Computed values

Formula & Symmetry & System & Method & Remark & Result & expt. \\
\hline
LuSi$_{2}$NbO$_{8}$ & I-4m2 & - & DFT-PBE & - & lattice parameter a 6.688 Å; c 5.972 Å; crystal density 5.619 g/cm³; mean distance to the closest neighbouring atom 1.727 Å; mean interatomic distance between silicon and its 4 nearest neighbouring atoms 1.642 Å & - \\
GaAlPAs & R3m & Fe substituting for Ga, 1 in 7 & B3LYP & - & theoretical maximum bandgap in the neighbourhood of the Fermi energy 1.933 eV; theoretical HOMO-LUMO energy gap ΔE$_{HL}$ 1.933 eV; total magnetic moment per cell 5 Bohr magnetons; maximum site-projected spin moment 3.516 Bohr magnetons & - \\
intermetallic Fe$_{2}$Ni$_{3}$Zn & P4/mmm & - & AM05 & doubtful: it includes the strain energy of another functional's geometry & heat of formation -0.1 eV per atom & - \\
BiSbSTe$_{2}$ & R3m & ultrathin sheet, thickness of 2 layers & HSE06@PBE & - & theoretical band gap 0.8 eV & - \\
CdI2-type CoO$_{2}$ & - & ultrathin sheet, 1L & PBE+D3(BJ) & - & density of states N(E) averaged over approximately E$_{F}$ ± 0.2 eV 0.711 states/eV per atom; spin polarization near E$_{F}$ -90.04 %; maximum site-projected spin moment 0.760 Bohr magnetons & - \\
strontium zirconium ruthenium oxide (Sr$_{2}$ZrRuO$_{6}$) & I4/m & - & DFT (LDA) & - & density of states N(E) averaged over approximately E$_{F}$ ± 0.4 eV 0.342 states/eV per atom; spin polarization near E$_{F}$ -43.29 %; maximum site-projected spin moment 1.026 Bohr magnetons & - \\
YScN2 & P4/mmm & (110) surface, 4.7 Å film & hybrid DFT (HSE06) & - & theoretical band gap 1.4 eV & - \\
L12 FeNi$_{3}$ & Pm-3m & - & DFT-PBEsol & - & volume 11 Å^3/atom & volume 11.14 Å³/atom (diffraction) \\
ZrSnS$_{2}$Se$_{2}$ & P2/m & - & DFT (LDA) & - & volume 23 Å^3/atom & - \\
WPN & P3m1 & - & DFT-PBE & - & G$_{VRH}$ 146.9 GPa; Young's modulus E in the Hill approximation 366.4 GPa; ΔH$_{mix}$ relative to WN$_{2}$ (P-6m2) and WP$_{2}$ (P-6m2) -50.07 meV atom⁻¹; Poisson's ratio (Hill) 0.247; v$_{L}$ (polycrystal) 6.551 km s⁻¹; speed of sound (shear waves, polycrystal) 3.799 km s⁻¹ & - \\
ordered NiGe$_{0.5}$Si$_{0.5}$ & P2$_{1}$ & - & PET-OMat-S (machine-learned potential) & - & bulk modulus B 145 GPa & - \\
intermetallic TaAl$_{3}$ & - & (100)-oriented film, thickness of about 8 Å, with substitution of the outermost Al by Pd & DFT (r2SCAN) & - & density of states N(E) averaged over approximately E$_{F}$ ± 0.2 eV 0.761 states/eV per atom & - \\
BN & P-6m2 & sheet, 3 layers & DFT (LDA) & - & effective mass of electrons 0.51 m_0 & - \\
ordered LiTa$_{0.5}$Nb$_{0.5}$O$_{3}$ & R3 & neutral vacancy on the oxygen sublattice ($\mathrm{V_{O}}$) (site 1 of 2), supercell size: 40 atoms, reference: pure elements & WC & doubtful: it includes the strain energy of another functional's geometry & defect formation energy 6.5 eV & - \\
tungsten molybdenum vanadium sulfide (W$_{2}$MoVS$_{8}$) & Pmm2 & tungsten-site aluminum ($\mathrm{Al_{W}}$) (site 2 of 2), 1/4 substitution & DFT (LDA) & - & density of states N(E) averaged over approximately E$_{F}$ ± 0.4 eV 0.357 states/eV per atom; total magnetic moment per cell 0.002 Bohr magnetons; maximum site-projected spin moment 0.001 Bohr magnetons & - \\
barium strontium niobium oxide (Ba$_{3}$SrNb$_{2}$O$_{9}$) & P-3m1 & niobium-site tantalum ($\mathrm{Ta_{Nb}}$), 1/4 substitution & DFT-PBE & - & substitution energy E$_{sub}$ -0.5 eV & - \\
ordered Al$_{0.25}$In$_{0.75}$Se & P1 & - & PET-MAD-S 1.6+D3(BJ) (machine-learned potential) & - & volume 26 Å^3/atom & - \\
Ge$_{7}$C(11-20) surface & P3m1 & film 9.5 angstroms in thickness & PET-OMat-S (machine-learned potential) & - & surface energy γ 0.4 J m⁻² & - \\
AlB$_{3}$P$_{2}$As$_{2}$(11-20) surface & R3m & film 8.5 angstroms in thickness & PBE+D3(BJ) & - & conduction band minimum below the vacuum level 4.6 eV & - \\
Cr2AsPS8 & - & sheet & hybrid DFT (HSE06) & - & maximum site-projected spin moment 3.016 Bohr magnetons & - \\
gold bromide (AuBr) & P4$_{2}$/ncm & ultrathin sheet, 1L & PBEsol+D3(BJ) & - & theoretical smallest direct gap 1.982 eV & - \\
Y2Sc2InN5 & C2/m & (100) surface, 9.5 Å film & DFT-PBEsol & - & mean distance to the closest neighbouring atom 2.110 Å; slab thickness d between the centres of the outermost atoms 8.178 Å; min. internuclear distance 2.009 Å & - \\
ferroelectric LiTaO$_{3}$ & - & - & PET-OMat-S+D3(BJ) (machine-learned potential) & - & volume 11 Å^3/atom & volume 10.56 Å³/atom (diffraction) \\
Zn$_{3}$S$_{2}$Se(010) surface & Cc & film 5.7 angstroms in thickness & PBE+D3 & - & conduction band minimum below the vacuum level 3.6 eV & - \\